formula; space group; system; method; remark; result; lab value
Cs2Hg3Se4; C2/m, no. 12; bismuth on the mercury site (next to 4 Se), 1 out of 12; PBEsol; -; "cell parameter a 13.92 Å; lattice constant b 14.50 Å; unit-cell parameter c 6.537 Å; ⟨d⟩ from the doped site to its 4 NNs 2.816 Å; per-atom volume change ΔV/V0 1.996 %"; -
(110)-oriented Ag4SbSe4 surface; C2/m, no. 12; 14.7 Å thick layer; LDA; -; calculated bandgap 0.0 eV; -
PNF2; Cmc21, no. 36; -; rVV10; -; "cell parameter a 8.458 Å; lattice constant b 5.206 Å; unit-cell parameter c 4.964 Å"; a = 8.69, b = 5.38, c = 4.86 Å (217 K, X-ray fibre diffraction, on the paper's own axes)
BaV2P2; I4/mmm, no. 139; molybdenum on the vanadium site, 1 out of 10; r2SCAN; -; density of states N(E) averaged over approximately EF ± 0.4 eV 0.608 states/eV per atom; -
Li2RaGeTe4; I-42m, no. 121; -; HSE06; -; calculated bandgap 1.1 eV; -
HgZnS2; -; (11-20) surface slab, ~8 Å thick, indexed on the ordered crystal's axes, outermost S replaced by Se; PBEsol; -; calculated minimum direct energy gap 1.385 eV; -
(001)-oriented TaPd2 surface; I4/mmm, no. 139; 8.4 Å thick layer; r2SCAN; -; density of states N(E) averaged over approximately EF ± 0.2 eV 0.863 states/eV per atom; -
YPo; Fm-3m, no. 225; -; HSE06; doubtful: it includes the strain energy of another functional's geometry; formation energy -1.1 eV atom⁻¹; -
Sc3PtC; Imma, no. 74; neutral scandium vacancy (13-fold site), 30-site supercell, all Δμ = 0 relative to the elemental phases; r2SCAN; doubtful: a label or description may not fit the structure that was computed; energy of formation 3.6 eV; -
NaC4N3; P-1; O substituting for N (site 1 of 3), 1 in 18; MS-B86bl; -; "net μ_spin per cell 1 Bohr magnetons; largest atomic spin magnetic moment 0.312 Bohr magnetons"; -
La3B2N4; Immm, no. 71; -; r2SCAN; -; "cell parameter a 3.632 Å; lattice constant b 6.420 Å; unit-cell parameter c 11.00 Å; density 6.401 g/cc; average nearest-neighbor distance ⟨dNN⟩ 1.854 Å; shortest interatomic distance 1.476 Å"; density 6.42 g/cm³ (orthorhombic, calculated from X-ray cell, X-ray diffraction)
Ca6As3O2; I4/mmm, no. 139; neutral arsenic vacancy (8-fold site), 33-site supercell, all Δμ = 0 relative to the elemental phases; PBEsol; -; energy of formation 1.1 eV; -
(010)-oriented AgInTe2 surface; Pna21, no. 33; 4.5 Å thick layer; N12-SX; -; calculated minimum direct energy gap 2.482 eV; bulk AgInTe2 (I-42d): smallest direct gap 1.12 eV (300 K, absorption)
rammelsbergite (NiAs2); -; (100) face, 4.7 Å thick layer; r2SCAN; -; density of states N(E) averaged over approximately EF ± 0.2 eV 0.603 states/eV per atom; -
CsScHgF6; P312, no. 149; -; r2SCAN; -; formation energy -3.1 eV atom⁻¹; -
In3Au; Fm-3m, no. 225; -; r2SCAN; -; formation energy 0.0 eV atom⁻¹; -
La5In3O; Fmmm; Ge substituting for In (9-fold site), 1 in 12; PBEsol; doubtful: the average over energy may be far from the value at the Fermi level itself, and can even change the other way; density of states N(E) averaged over approximately EF ± 0.4 eV 1.028 states/eV per atom; -
L12 Ag3In; -; mercury on the indium site, 1 out of 8; BEEF-vdW; -; substitution energy 0.3 eV; -
NpOS; P4/nmm, no. 129; -; HSE12s; doubtful; "density of states N(E) averaged over approximately EF ± 0.2 eV 0.875 states/eV per atom; near-EF spin polarization 100 %"; -
AgCu2; I4/mmm, no. 139; neutral silver vacancy, 27-atom supercell, Cu-rich conditions; PET-OMat-S (machine-learned potential); -; energy of formation 1.2 eV; -
Ca2NCl; P63/mmc; (11-20) surface, 5.4 Å film; HSE06; -; VBM depth below vacuum 3.5 eV; -
Cd8ZrTi3O16; P2, no. 3; -; PBEsol; -; "strong-absorption onset (α = 10 μm⁻¹) 2.859 eV; spectral reflectance at 589 nm 20.25 %; 589 nm refractive index 2.636; optical extinction coefficient at a wavelength of 589 nm 0.016; 193 nm refractive index 1.994; optical extinction coefficient at a wavelength of 193 nm 1.081"; -
(010)-oriented Al2AsSb surface; Pmc21, no. 26; 7.2 Å thick layer; r2SCAN+D3(BJ); doubtful: it includes the strain energy of another functional's geometry; surface energy per unit area 0.7 J/m2; -
Ga4AsSb3; P-4m2, no. 115; neutral arsenic self-interstitial, cell size N_atoms = 32; HSE06; -; calculated E_LUMO − E_HOMO 0.000 eV; -